When the (11-20) surface of Ga2Al3Sb5 (Cm) (6.5 Å film) is calculated with DFT-r2SCAN, the surface energy is 0.64 J/m². When a neutral S-on-Sn antisite in TiSn2S6 (P-3m1) (36-atom cell, from the pure elements) is calculated with PBE+D3(BJ) (remark: doubtful: the cells may differ in a second way, such as a distortion that only some of them made, so their differences needn't come from the stated change), the defect formation energy is 2.55 eV. When a two-dimensional crystal of CoFeCd2Br8 is calculated with DFT-HSE06, the largest spin moment on one atom is 3.647 μB. We ran r2SCAN+rVV10 on the (101) surface of reidite (ZrSiO4) (I41/a) (12.9 Å film) and found that its ionization potential is 6.09 eV. When a nitrogen dopant on an oxygen site (N_{O}) (3-fold site) in monoclinic WZnO4 (P2/c) (12.5% N-doped) is calculated with B3LYP, the calculated gap between filled and empty levels is 2.326 eV, the net spin moment of the cell is 1 μB and the largest spin moment on one atom is 0.568 μB. We ran DFT-r2SCAN on the rhombohedral ordered Cd0.5Zn0.5Se (11-20) surface (R3m) (d_slab = 4.1 Å) and found that its calculated smallest direct gap is 2.537 eV. Experiment gives bulk Cd0.5Zn0.5Se (alloy, F-43m) a band gap of 2.1 eV (experimental value quoted from Adachi's 2009 compilation). We ran PBE+D3(BJ) on trigonal ordered Hf0.6Zr0.4Se2 (P-3m1) and found that its lattice constant a is 3.728 Å and its lattice constant c is 30.32 Å. We ran DFT-PBE on a two-dimensional crystal of hexagonal WO2 (P63/mmc) (layer count 3) and found that its ionization potential is 6.24 eV. When tetragonal WSi2 (I4/mmm) is calculated with DFT (LDA) (remark: doubtful: it includes the strain energy of another functional's geometry), the energy of formation is -0.43 eV per atom. In experiments on WSi2 (I4/mmm), the formation enthalpy is -91.8 kJ/mol. We ran PET-OMat-S (machine-learned potential) on LaCu3Ni2 (Cmmm) and found that its energy of formation is -0.24 eV per atom. In the lab, LaCu3Ni2 (P6/mmm) shows a formation enthalpy of -107.5 kJ/mol (298 K). When the (111) surface of diamond-cubic Ge (Fd-3m) (9.8 Å film, hydrogen-capped) is calculated with DFT (LDA), the electron affinity is 4.11 eV. When neutral silver on the copper site (Ag_{Cu}) in cubic AlNiCuAg (F-43m) (supercell size: 32 atoms) is calculated with DFT-PBE, the mean outward shift of the defect site's first shell of neighbours is 0.077 Å and the largest shift of a host atom is 0.077 Å. When a two-dimensional crystal of CrAsS4 is calculated with LAK (remark: not the ground state), the net moment is 0.50 μB per atom. When a (101)-oriented slab of Mn2BaP2 (about 11 Å thick, with arsenic in place of the outermost phosphorus) is calculated with DFT-PBEsol, the work function is 4.08 eV. We ran RPBE on a lead dopant on a sodium site (Pb_{Na}) in cubic Pd3NaO4 (Pm-3n) (substituted fraction x = 1/4) (remark: doubtful: it includes the strain energy of another functional's geometry) and found that its substitution energy is 0.87 eV. When triclinic Hg10Ag2Cd3Te15 (P1) (close dopant pair) is calculated with DFT-PBEsol (remark: doubtful: the reference from which the result counts may be unsound), the interaction energy of the pair (negative for attraction) is 0.058 eV. When monoclinic Sc2BiSbSe2Te4 (Pm) is calculated with DFT-PBE, the mean distance from Sc to its 6 nearest neighbours is 2.948 Å. When a neutral vacant calcium site (Va_{Ca}) in cubic CaF2 (Fm-3m) (supercell size: 24 atoms) is calculated with optB88-vdW, the calculated widest gap near the Fermi level is 7.302 eV and the calculated gap between filled and empty levels is 0.000 eV. In the lab, undoped CaF2 (fluorite, Fm-3m) shows a band gap of 12.0 eV. When a boron dopant on a carbon site (B_{C}) in rhombohedral NbScCS (R3m) (25% B-doped) is calculated with DFT-PBEsol, the density of states within about 0.4 eV of the Fermi level is 0.398 states/eV per atom. We ran DFT-PBEsol on orthorhombic PtPdSTe (Pmm2) and found that its shear modulus (Hill average) is 14.99 GPa and its Young's modulus (Hill average) is 42.80 GPa. We ran DFT-PBEsol on a germanium dopant on an aluminum site (Ge_{Al}) (next to 1 As and 3 Sb) in trigonal Al3Sb2As (P3m1) (substituted fraction x = 1/12) (remark: doubtful: differences from other cells or methods may come from unequal k-meshes, smearings or other settings) and found that its net spin moment of the cell is 0.001 μB and its largest spin moment on one atom is 0.000 μB. We ran DFT-PBE on a neutral Mg vacancy in MgCdS2 (R-3m) (28-atom cell, from the pure elements) and found that its defect formation energy is 4.69 eV. We ran DFT-PBE on monoclinic InTe (C2/m) (remark: doubtful: it includes the strain energy of another functional's geometry) and found that its energy of formation is -0.28 eV per atom. In experiments on InTe (I4/mcm), the formation enthalpy is -71.2 kJ/mol, or -0.369 eV/atom (298.15 K, direct synthesis in a calorimetric bomb). We ran DFT-PBE on W substituting for Nb in TaNb2N3 (P-6m2) (1 in 8) (remark: doubtful: the average over energy may be far from the value at the Fermi level itself, and can even change the other way) and found that its density of states within about 0.4 eV of the Fermi level is 0.098 states/eV per atom. We ran DFT-PBE on HgMnO3 (Pm-3m) (remark: doubtful) and found that its density of states within about 0.4 eV of the Fermi level is 0.337 states/eV per atom and its spin polarisation near the Fermi level is 59.11 %. We ran DFT-PBE on cubic PdSeS (P213) (remark: doubtful: the average over energy may be far from the value at the Fermi level itself, and can even change the other way) and found that its density of states within about 0.4 eV of the Fermi level is 0.559 states/eV per atom. We ran r2SCAN+D3(BJ)-ATM on the tetragonal ordered Sc0.5In0.5N (110) surface (P4/mmm) (d_slab = 4.6 Å) and found that its electron affinity is 3.55 eV. We ran rev-vdW-DF2 on a neutral vacant germanium site (Va_{Ge}) (site 1 of 2) in trigonal ordered Ge0.5SiSn0.5C (P3m1) (supercell size: 48 atoms) and found that its density of states within about 0.4 eV of the Fermi level is 0.102 states/eV per atom. When the trigonal CuLiClBr (11-20) surface (P3m1) (d_slab = 7.8 Å) is calculated with PET-OMAD-S (machine-learned potential), the surface energy is 0.10 J/m². We ran RPBE on the trigonal Al6Cu2Ru (10-10) surface (P-3m1) (d_slab = 14.1 Å) and found that its density of states within about 0.2 eV of the Fermi level is 0.464 states/eV per atom. When the hexagonal CrSr3N3 (0001) surface (P63/m) (d_slab = 7.9 Å) is calculated with DFT-PBE (remark: doubtful), the density of states within about 0.2 eV of the Fermi level is 0.329 states/eV per atom. We ran DFT-PBE on the tetragonal ordered Sn0.5Si0.5O2 (100) surface (P-421m) (d_slab = 9.1 Å) and found that its surface energy is 0.75 J/m².